{"formula": "CaAg₂P₂", "sg": "I4/mmm", "case": "(100) facet, 6.3 Å thick layer", "xc": "GGA-PBE", "work function [eV]": 3.86}
{"formula": "alpha-TiPt", "case": "neutral platinum-on-titanium antisite defect (Pt_{Ti}), 32-site supercell, μ_Ti at the Ti-rich limit", "xc": "GGA-PBE", "formation energy E_f [eV]": 2.09}
{"formula": "2H-AgCoO2", "sg": "P63/mmc", "xc": "MACE-MPA-0 (machine-learned potential)", "atomic volume [Å³ per atom]": 11.5}
{"formula": "ilmenite-type ZnTiO3", "sg": "R-3", "case": "(0001) surface, 9.2 Å film", "lab value": "bulk ZnTiO3 (R-3): band gap 3.06 eV", "xc": "GGA-PBE", "computed E_gap [eV]": 3.21}
{"formula": "Pd2Si", "sg": "P31m", "case": "neutral Pd-on-Si antisite (site 1 of 2), 27-atom cell, Si-rich", "xc": "GGA-PBEsol", "remark": "doubtful", "formation energy E_f [eV]": 3.56}
{"formula": "Y₂Sc₂AlPN₄", "sg": "Imm2", "case": "(010) facet, 4.5 Å thick layer", "xc": "GGA-PBE", "work function [eV]": 2.68}
{"formula": "In₃PAsSb", "sg": "P3m1", "case": "(11-20) facet, 8.7 Å thick layer", "xc": "GGA-PBEsol", "E_vac − E_VBM [eV]": 4.86}
{"formula": "graphite (C)", "sg": "P63/mmc", "case": "sheet, 2 layers", "lab value": "C (P63/mmc): work function 4.8 eV (film, 7 layers, Kelvin probe force microscopy in ultra-high vacuum)", "xc": "r2SCAN+rVV10", "remark": "doubtful", "work function [eV]": 4.32}
{"formula": "In₂SiGeO₇", "sg": "Cm", "xc": "GGA-PBE", "ρ_calc [g cm⁻³]": 5.168, "average nearest-neighbor distance [Å]": 1.775, "a-axis lattice constant [Å]": 6.721, "b [Å]": 8.863, "lattice parameter c [Å]": 4.889, "interaxial angle β in the conventional cell [deg]": 102.5}
{"formula": "orthorhombic tridymite (SiO₂)", "sg": "C222₁", "case": "(110) facet, 4.4 Å thick layer", "lab value": "SiO2 (amorphous): mean surface energy 0.259 J/m² (296 K, surface in air, HF solution calorimetry)", "xc": "MACE-MPA-0+D3(BJ) (machine-learned potential)", "E_surf [J/m^2]": 0.69}
{"formula": "AgP₂", "sg": "P2₁/c", "case": "(001) facet, 14.2 Å thick layer", "xc": "GGA-PBE", "E_vac − E_VBM [eV]": 5.17}
{"formula": "Li₂AgSn", "sg": "Fm-3m", "case": "(110) facet, 6.7 Å thick layer", "xc": "GGA-PBE", "remark": "doubtful", "DOS near EF (about ±0.2 eV) [states/eV per atom]": 0.403}
{"formula": "wurtzite ZnO", "sg": "P6₃mc", "case": "(10-10) facet, 11.2 Å thick layer", "lab value": "electron affinity 4.6 eV (single crystal, (10-10) face, sputtered and annealed, extrapolated to time zero after annealing, ARUPS)", "xc": "PBE+U", "CBM depth below vacuum [eV]": 4.73}
{"formula": "InMo₇", "sg": "Im-3m", "xc": "GGA-PBE", "B0 [GPa]": 231}
{"formula": "Zn₂PI", "sg": "R3m", "case": "phosphorus-site germanium (Ge_{P}), substitution level 1/7", "xc": "LDA", "remark": "doubtful", "M_tot per cell [μB]": 0.284, "maximum site-projected spin moment [μB]": 0.027}
{"formula": "Li₂GeO₃", "sg": "Cmc2₁", "case": "(100) facet, 14.4 Å thick layer", "lab value": "bulk Li2GeO3 (Cmc21): optical gap 6.0 eV", "xc": "RPBE", "computed minimum direct band gap [eV]": 3.943}
{"formula": "MgCdSe₂", "sg": "R3m", "xc": "GGA-PBEsol", "atomic volume [Å³ per atom]": 27.2}
{"formula": "HgSnN₂", "sg": "R3m", "case": "(11-20) facet, 3.6 Å thick layer", "xc": "GGA-PBEsol", "E_vac − E_VBM [eV]": 5.39}
{"formula": "MoGe", "sg": "P6/mmm", "xc": "GGA-PBE", "atomic volume [Å³ per atom]": 18.3}
{"formula": "θ-Al₂O₃", "case": "(001) facet, 16.5 Å thick layer", "lab value": "Al2O3 (amorphous): electron affinity 3 eV", "xc": "LDA", "CBM depth below vacuum [eV]": 4.22}
{"formula": "Cs₂SnCl₆", "sg": "Fm-3m", "case": "(111) facet, 17.3 Å thick layer", "lab value": "bulk Cs2SnCl6 (vacancy-ordered double perovskite, Fm-3m): band gap 3.9 eV", "xc": "HSEsol", "computed minimum direct band gap [eV]": 3.960}
{"formula": "PtNiAl₃", "sg": "P3m1", "case": "(11-20) facet, 8.2 Å thick layer", "xc": "GGA-PBEsol", "computed E_gap [eV]": 0.00}
{"formula": "Al₃P₂As", "sg": "P3m1", "case": "neutral missing arsenic atom (v_{As}), 24-atom supercell, referenced to the pure elements", "xc": "r²SCAN", "formation energy E_f [eV]": 4.39}
{"formula": "ilmenite-type MgSnO₃", "lab value": "MgSnO3 (phase not stated): optical gap 3.38 eV (film, direct allowed, spray-deposited from 1:1 Mg:Sn solution, annealed at 500 C, Tauc plot)", "xc": "r²SCAN", "computed E_gap [eV]": 3.54}
{"formula": "CdHgZnS₃", "sg": "Imm2", "xc": "LDA", "B0 [GPa]": 73}
{"formula": "NbMoGe4", "sg": "Pmc21", "case": "Sn substituting for Ge (site 1 of 4), 12.5% Sn", "xc": "GGA-PBEsol", "a-axis lattice constant [Å]": 3.480, "b [Å]": 8.805, "lattice parameter c [Å]": 6.494, "mean dopant–neighbour distance over the 10 closest atoms [Å]": 2.901, "relative change in volume per atom [%]": 3.343}
{"formula": "Fe₂Ni₃", "sg": "C2/m", "case": "(100) facet, 7.1 Å thick layer", "xc": "r²SCAN", "total magnetic moment per atom [μB/atom]": 1.58}
{"formula": "BaSnPCl", "sg": "R3m", "case": "freestanding sheet, 1-layer", "xc": "optB88-vdW", "cleaving energy [J/m^2]": 0.33}
{"formula": "2H-CuInO₂", "case": "indium-site cadmium (Cd_{In}), substitution level 1/8", "xc": "GGA-PBE", "substitutional energy [eV]": 1.72}
{"formula": "TiSn3S4Te4", "sg": "R3m", "case": "neutral S vacancy (next to 3 Sn), 24-atom cell, from the pure elements", "xc": "PET-OMAD-S (machine-learned potential)", "formation energy E_f [eV]": 1.26}
{"formula": "TaNbN2", "sg": "Imm2", "xc": "PET-MAD-S 1.6 (machine-learned potential)", "remark": "without LO-TO splitting", "top zone-centre optical mode [cm⁻¹]": 570}
{"formula": "Cd₃ZnSe₂Te₂", "sg": "P3m1", "case": "neutral tellurium-on-selenium antisite defect (Te_{Se}) (next to 3 Cd and 1 Zn), 32-atom supercell, referenced to the pure elements", "xc": "r²SCAN", "formation energy E_f [eV]": 0.54}